Compound  Space group  System  Theory  Calculated bandgap [eV]  measured
HfZrSi2O8  I-4m2, no. 119  at a pressure of 20 GPa  GLLB-SC  8.8  -
TiSe2  P63/mmc, no. 194  at a pressure of 2 GPa  DFT-LDA  0.0  TiSe2 (1T, normal state (1x1x1), P-3m1) at ambient pressure: band gap = 0.08 eV (300 K, ARPES)